With vdW-DF-cx, we obtain for Mg2H2O3 (P-3m1) a computed direct band gap of 3.917 eV.

With HSE06, we obtain for Hg₄MgSe₂Te₃ (Imm2, No. 44) a computed band gap E_g of 0.3 eV.

With PBEsol, we obtain for Ga₄PSb₃ (Cm, No. 8) (-0.8% biaxial strain parallel to (001)) an atomic volume of 26 Å³/atom.

Calculations on RbAuS (Cmcm) with r2SCAN+D4 (remark: doubtful: it includes the strain energy of another functional's geometry) yield an E_form of -0.9 eV/atom.

Calculations on Pb₄SnS₄Se (R3̄m, No. 166) (-2% biaxial strain parallel to (0001)) with r²SCAN yield a lowest zone-center optical phonon frequency (negative if imaginary) of -27.02 cm⁻¹.

Calculations on Ca₅S₄Se (I4/mmm, No. 139) with PET-OMAD-S (machine-learned potential) yield an atomic volume of 23 Å³/atom.

Calculations on 3R β-CuCNS (R3m, No. 160) (uniaxially strained by -1% along [112̄0]) with PBEsol yield an atomic volume of 17 Å³/atom. As measured, unstrained CuCNS (Pbca) has a volume of 16.53 Å³/atom (diffraction).

With PBEsol, we obtain for Ba2SeS2 (C2/m) a compression modulus of 44 GPa.

Calculations on Ag₅Pb (R32, No. 155) with SevenNet-0 (machine-learned potential) yield an E_form of 0.0 eV/atom.

With LDA, we obtain for ZrInAl₂ (P4/mmm, No. 123) an E_form of -0.4 eV/atom.

With MS1, we obtain for ZnAl₂GeN₄ (Pm, No. 6) an atomic volume of 11 Å³/atom.

With PET-OMat-S (machine-learned potential), we obtain for Al₃NPAs (Imm2, No. 44) (uniaxially strained by -0.5% along [010]) an energy difference ΔE with respect to the unstrained lattice of 0.210 meV atom⁻¹ and a uniaxial stress (tension positive) of -0.766 GPa.